Calculations on trigonal Zn2MgSrGe2 [P-3m1] (-1.6% biaxial strain in the (0001) plane) with PET-MAD-S 1.6 (machine-learned potential) yield a strain energy per atom of 4.766 meV per atom and a half-trace of the in-plane stress tensor (compression negative) of -2.420 GPa. Calculations on hexagonal InNi3 (+4.5% biaxial strain in the (11-20) plane) with HISS (remark: doubtful: the cell isn't fully relaxed) yield an average volume per atom of 15 A^3/atom. With HSE06, we obtain for GaBAsSb [Cc] a calculated direct band gap of 0.908 eV and a hole eff. mass (directional harmonic avg.) of 0.157 m_e. With r2SCAN, we obtain for orthorhombic In2Cd2Zn3S8 [F222] a calculated E_gap of 1.7 eV. Calculations on tetragonal Zr2Hf2O [P4/mmm] with r2SCAN yield a DOS within ~0.2 eV of EF of 0.653 states/eV per atom, an orientationally averaged unscreened plasma frequency of 4.719 eV, an unscreened plasma energy in the basal plane of 4.702 eV, a c-axis unscreened plasma energy of 4.753 eV, a directionally averaged resistivity–mean free path product of 11.24 10⁻¹⁶ Ω m² and a ρλ figure of merit for basal-plane transport of 11.33 10⁻¹⁶ Ω m². With r2SCAN, we obtain for MgCd2PClI2 [Pm] (on the lattice of MgCd2AsClI2) (remark: without LO-TO splitting) a maximum zone-center phonon frequency (no LO-TO splitting) of 348 1/cm. With PBEsol, we obtain for monoclinic hafnium oxide a minimum optical phonon frequency ω_min at the Γ point (imaginary modes negative) of 118.3 1/cm, a lattice thermal conductivity (κxx + κyy + κzz)/3 at 300 K of 12.98 W/m-K and a mean κ_lat of the monoisotopic crystal at T = 300 K of 13.03 W/m-K. In the lab, it shows a thermal conductivity of 1.14 W/(m K) (monoclinic). With r2SCAN, we obtain for rhombohedral AlBN2 [R3m] (at 1.5 GPa) a length of lattice vector a of 2.842 angstrom, a c of 27.86 angstrom, a density of 3.365 g/cm^3, an avg. NN distance rNN of 1.651 angstrom, a shortest N–X distance (X in the first shell) of 1.518 angstrom and a longest center-to-vertex distance in the N coordination polyhedron of 1.872 angstrom. With r2SCAN, we obtain for Hg3Cu [I4/mmm] a DOS within ~0.2 eV of EF of 0.315 states/eV per atom. Calculations on Cu2Al2TeSeS2 [P1] with PBEsol yield an average volume per atom of 21 A^3/atom. With PBEsol, we obtain for tetragonal Co3Ru3MoTi [P-4m2] an incompressibility of 277 GPa. Calculations on SrTiSi2O7 [Cmcm] (+1.5% uniaxial strain along [001]) with rigid-ion Morse (force field) yield a strain energy per atom of 2.392 meV per atom and a uniaxial stress (tension positive) of 4.136 GPa. With HSE06, we obtain for antiperovskite Sr3NSb [Pm-3m] (-3% biaxial strain in the (001) plane) a calculated E_gap of 0.7 eV. Experimentally, unstrained Sr3NSb (Pm-3m) has a band gap of 1.15 eV (powder, diffuse reflectance). With PBEsol, we obtain for orthorhombic HgGePAs [I212121] a GH of 32.90 GPa, an E_Hill of 84.91 GPa, a polycrystalline Poisson's ratio ν (Hill average) of 0.290, a longitudinal sound speed in the polycrystalline material of 4.082 km/s, a transverse acoustic velocity vT in polycrystalline form of 2.219 km/s and a θD^el of 257.1 K. With PBEsol, we obtain for hexagonal Zn3Sc [P63/mmc] a DOS within ~0.2 eV of EF of 0.474 states/eV per atom. With GFN1-xTB (tight binding), we obtain for orthorhombic IrRu7 [Cmm2] an average volume per atom of 14 A^3/atom. With HSE06, we obtain for monoclinic AgBSe2 [Cc] (at 4 GPa) a calculated direct band gap of 1.765 eV. With LDA, we obtain for rhombohedral V2MoS6 [R-3] (+2.4% uniaxial strain along [11-20]) an average volume per atom of 16 A^3/atom. Calculations on cubic AlFe2Si [Fm-3m] with TM yield a DOS within ~0.4 eV of EF of 0.821 states/eV per atom. With PBEsol, we obtain for orthorhombic In3P2As [Pmn21] (remark: without LO-TO splitting) a maximum zone-center phonon frequency (no LO-TO splitting) of 329 1/cm. Calculations on RbAu5 [P6/mmm] with PET-MAD-S 1.6 (machine-learned potential) yield a heat of formation of -0.2 eV per atom. Calculations on orthorhombic Ga6InP7 [Imm2] (+1.6% biaxial strain in the (001) plane) with HSE06 yield a calculated direct band gap of 2.148 eV. Calculations on K3RbGe2As4 [Cm] (-2% uniaxial strain along [100]) with PBEsol yield a strain energy per atom of 1.186 meV per atom and a uniaxial stress (tension positive) of -0.612 GPa. Calculations on orthorhombic AlYB [Cmcm] with HSE06 yield a calculated E_gap of 0.0 eV.